Calculated properties

Within vdW-DF-cx, bixbyite In2O3 is found to have a lattice constant a of 10.179 Å. In the lab, it shows a = 10.14 Å (cubic).
tetragonal TiBaO3 was studied in r2SCAN+rVV10, where its lattice constant a equals 3.967 Å and its lattice constant c equals 4.065 Å. As measured, it has a = 4.01 Å.
RbSb (space group P212121, no. 19) was studied in MS2, where its lattice constant a equals 7.225 Å, its lattice constant b equals 7.406 Å and its lattice constant c equals 12.867 Å. In the lab, it shows a = 7.315, b = 7.197, c = 12.815 Å (on the paper's own axes).
Within optB86b-vdW, SnSr2Se5 (space group P21212, no. 18) is found to have a lattice constant a of 12.134 Å, a lattice constant b of 16.524 Å and a lattice constant c of 8.582 Å. In the lab, it shows a = 12.057, b = 16.583, c = 8.639 Å (293 K, diffraction, on the paper's own axes).
Within PBEsol, yellow InCl is found to have a lattice constant a of 12.057 Å. In experiments on InCl (P213), a = 12.37 Å (cubic).
Within BLYP, InAlP2 (space group I-42d) is found to have a lattice constant a of 5.813 Å and a lattice constant c of 11.554 Å.
Within HSEsol, ZnSb2O6 (space group P42/mnm) is found to have a lattice constant a of 4.643 Å and a lattice constant c of 9.212 Å. Experiment gives it a = 4.66, c = 9.24 Å (tetragonal).
Within optB86b-vdW, monoclinic Sn5Cu6 is found to have a lattice constant a of 11.036 Å, a lattice constant b of 7.317 Å, a lattice constant c of 9.880 Å and a cell angle β of 98.65 degrees. Experiment gives it a = 11.022, b = 7.282, c = 9.827 Å (on the paper's own axes).
Ruddlesden-Popper Sr2TiO4 (space group I4/mmm) was studied in BLYP, where its lattice constant a equals 3.956 Å and its lattice constant c equals 12.779 Å. Experiment gives it a = 3.88, c = 12.6 Å (K2NiF4 type, X-ray diffraction).
Within HSEsol, rock-salt NaF is found to have a lattice constant a of 4.583 Å. In the lab, NaF (Fm-3m) shows a = 4.62 Å (298 K).
zinc-blende BeSe (space group F-43m) was studied in vdW-DF3-opt2, where its lattice constant a equals 5.156 Å. As measured, it has a = 5.139 Å (sphalerite, 298 K).
melilite-type CdSr2Ge2OS6 was studied in PBE, where its lattice constant a equals 9.753 Å and its lattice constant c equals 6.276 Å. When CdSr2Ge2OS6 (P-421m) is measured, a = 9.573 Å (tetragonal).
Within vdW-DF3-opt2, sulvanite NbCu3S4 (space group P-43m, no. 215) is found to have a lattice constant a of 5.457 Å. When it is measured, a = 5.5 Å (294 K, diffraction).
rutile SnO2 (space group P42/mnm) was studied in PBE, where its lattice constant a equals 4.828 Å and its lattice constant c equals 3.238 Å. When SnO2 (P42/mnm) is measured, a = 4.736, c = 3.187 Å (diffraction).
Within optB88-vdW, Ag is found to have a lattice constant a of 4.134 Å. Experimentally, Ag (Fm-3m) has a = 4.077 Å (fcc, 293 K).
Within r2SCAN, KCu3S2 (space group C2/m) is found to have a lattice constant a of 14.520 Å, a lattice constant b of 3.869 Å, a lattice constant c of 8.246 Å and a cell angle β of 113.04 degrees. Experimentally, KCu3S2 (C2/m) has a = 14.773, b = 3.946, c = 8.182 Å (single crystal, X-ray diffraction, on the paper's own axes).